At the r2SCAN level, Ti2HfPb3O9 (Cmmm) shows a volume per atom of 13 Å³/atom.
At the PET-OMat-S (machine-learned potential) level, AgCuAl3 (P2/m) (-0.5% uniaxial strain along [100]) shows a volume per atom of 16 Å³/atom.
According to LDA, Ti4CaSrBa2O12 (I4/mmm) ((110) in-plane biaxial strain of -1%) has a volume per atom of 12 Å³/atom.
At the PBE+D3(BJ) level, ZnSnO2 (Pmm2) (at 4 GPa) shows a volume per atom of 15 Å³/atom.
At the LDA level, ordered PbSe0.125Te0.875 (C2/m) (-0.8% [010] uniaxial strain) shows a volume per atom of 31 Å³/atom.
According to r2SCAN, zinc-blende Si0.5Ge0.5 has a volume per atom of 21 Å³/atom.
At the PBE+D3(BJ) level, ordered HfBr1.5Cl1.5 (Cm) shows a volume per atom of 26 Å³/atom.
According to PBEsol, wurtzite InN (P63mc) (-0.5% biaxial strain in the (11-20) plane) has a volume per atom of 15 Å³/atom. In the lab, unstrained InN (P63mc) shows a volume of 15.39 Å³/atom (diffraction).